First-principles data

r2SCAN run on K2BaO2 [P-3m1] finished: V/N = 21.2 Å³/atom
PBE run on Rb2NaBiF6 [Fm-3m] finished: V/N = 19.4 Å³/atom; vs expt.: volume 18.24 Å³/atom (diffraction)
r2SCAN run on Ba4InNbO8 [Cmmm] finished: electronic part of the relative permittivity at the r²SCAN level = 4.20
r2SCAN run on La4Ni3O9 [Immm] finished: V/N = 12.8 Å³/atom